First-principles data

Crystal  Symmetry  Theory  Result  experiment
Ca4Pd  I41/amd  DFT-r2SCAN  magnitude of CQ(Pd) 116 MHz; highest nuclear quadrupole resonance frequency of palladium 34.9 MHz  -
BaCaSn  P-62m, No. 189  DFT-r2SCAN  avg. Bader charge (Ba) 1.15 e; avg. Bader charge (Ca) 1.29 e; avg. Bader charge (Sn) -2.45 e  -
Rb2KNaI4  P2/m, No. 10  r2SCAN+rVV10  mean Bader basin volume V_Bader of Rb 30.3 Å^3; mean Bader basin volume V_Bader of K 22.2 Å^3; mean Bader basin volume V_Bader of Na 11.3 Å^3; mean Bader basin volume V_Bader of I 62.0 Å^3  -
KPb2PuBr8  P2/m, No. 10  r2SCAN+rVV10  separation of the two highest valence bands in the VBM spin channel 0.04 eV; depth of the opposite-spin valence-band top below the VBM 0.99 eV  -
NH4CsI2  I41/amd  r2SCAN shifted to the HSE06 gap + SOC  static refractive index n(0) 1.71; ε∞ 2.93; index of refraction at 589 nm 1.75; birefringence in the long-wavelength limit 0.013; double refraction for 589 nm light 0.014; reciprocal dispersive power 25  -
Rb2YPaSe4  P2/m, No. 10  DFT-HSE06  computed band gap Eg 0.0 eV  -
NbZn5  Cmmm, No. 65  DFT-r2SCAN  electric field gradient (EFG) Vzz at niobium nuclei 1.87 ×10²¹ V/m²; asymmetry parameter η of the Nb EFG tensor 0.75; magnitude of CQ(Nb) 14.5 MHz; highest nuclear quadrupole resonance frequency of niobium 2.30 MHz  -
Y2RuIrGe2  Pmc21, No. 26  DFT-r2SCAN  electric field gradient (EFG) Vzz at ruthenium nuclei 6.27 ×10²¹ V/m²; asymmetry parameter η of the Ru EFG tensor 0.57; magnitude of CQ(Ru) 69.8 MHz; highest nuclear quadrupole resonance frequency of ruthenium 19.8 MHz  -
Cs4AgAuP2  C2/m, No. 12  r2SCAN+rVV10  phosphorus 3p occupation number per atom 4.5; P 3p-band center vs. VBM (occupied states) -1.54 eV  -
YFe2Br8  Cm, No. 8  r2SCAN+U+rVV10  electron effective mass along b 14 m₀; electron effective mass along c 16 m₀  -
CaPt5Si2  Immm  DFT-r2SCAN  avg. Bader charge (Ca) 1.47 e; avg. Bader charge (Pt) -0.87 e; avg. Bader charge (Si) 1.45 e  -
Y2Fe3Al9  Cmcm  DFT-r2SCAN  Fermi-level density of states 0.48 per eV per atom  -
Ta2Ga3Al3  P-4m2, No. 115  DFT-r2SCAN  Fermi-level density of states 0.13 per eV per atom  -
Sc5Rh4Zn  P4/mmm, No. 123  DFT-r2SCAN  reflectance dip wavelength 400 nm; reflectance at the dip 30 %  -
gamma-glycine (C2H5O2N)  P31  DFT-HSE06  computed band gap Eg 6.9 eV  optical gap 4.86 eV (UV-vis transmission)
Sr2Au4InGa3  P-4m2, No. 115  DFT-r2SCAN  reflectivity (450 nm) 66 %; reflectivity (550 nm) 71 %; reflectivity (633 nm) 69 %; reflectivity (650 nm) 68 %  -
SrMnGaP  P4/nmm, No. 129  r2SCAN+rVV10  interband contribution to ε2 at 0.5 eV 25; interband contribution to ε2 at 0.75 eV 15; interband contribution to ε2 at 1 eV 11; interband contribution to ε2 at 1.25 eV 10; interband contribution to ε2 at 1.5 eV 9.8; interband contribution to ε2 at 2 eV 5.8  -
Rb2ZnPdF6  Fm-3m, No. 225  DFT-HSE06  computed band gap Eg 3.3 eV  -
K6CaI8  Fm-3m, No. 225  DFT-HSE06  computed minimum direct band gap 5.13 eV; bandgap calculated with spin–orbit coupling (SOC) 4.79 eV; computed min. direct gap (incl. SOC) 4.79 eV  -
TiFeCo2  P4/mmm, No. 123  DFT-r2SCAN  avg. Bader charge (Ti) 1.34 e; avg. Bader charge (Fe) 0.22 e; avg. Bader charge (Co) -0.78 e  -
C8H8O2  P-1, No. 2  r2SCAN+rVV10  C11 14.8 GPa; C12 8.4 GPa; C13 8.9 GPa; C22 18.1 GPa; C23 19.5 GPa; C33 40.1 GPa  -
La2AuIn  P4/mmm, No. 123  DFT-r2SCAN  computed band gap Eg 0.0 eV  -
Sc3Pd4Al  I4/mmm  DFT-r2SCAN  interband contribution to ε2 at 3 eV 6.3; interband contribution to ε2 at 5 eV 12  -
Li4CrW3O12  P1, No. 1  r2SCAN+U  hole mass along the a-axis 1.9 m₀; hole mass along the b-axis 8.5 m₀; out-of-plane hole effective mass (⊥ ab) 49 m₀  -
Ta2WAu  Cmmm, No. 65  DFT-r2SCAN  shortest Au–Au bond length 2.79 Å; shortest Ta–Ta bond length 2.79 Å; shortest W–W bond length 2.79 Å  -
Zr3PdPt2Al3  P-62m, No. 189  DFT-r2SCAN  interband contribution to ε2 at 0.5 eV 11; interband contribution to ε2 at 0.75 eV 29; interband contribution to ε2 at 1 eV 35; interband contribution to ε2 at 1.25 eV 25; interband contribution to ε2 at 1.5 eV 26; interband contribution to ε2 at 2 eV 32  -
LaRu2AlC  Cmcm, No. 63  DFT-r2SCAN  real part of the relative permittivity at 633 nm -0.88; ε2 at 633 nm 21  -
K3Y2US6  C2/m  r2SCAN+rVV10  magnetic polarization J 0.11 T  -
C12H10O16Tb2  P-1, No. 2  r2SCAN+rVV10  energy separation ΔE to the next valence band 0.00 eV  -
NbNiRu2  P4/mmm, No. 123  DFT-r2SCAN  real part of the relative permittivity at 633 nm 0.97; ε2 at 633 nm 47  -
K2Cu2PdSe4  C2/m, No. 12  DFT-HSE06  computed band gap Eg 0.0 eV  -
Cu4MnS4  I-42m, No. 121  DFT-HSE06  computed bandgap Eg for a single spin orientation 2.98 eV  -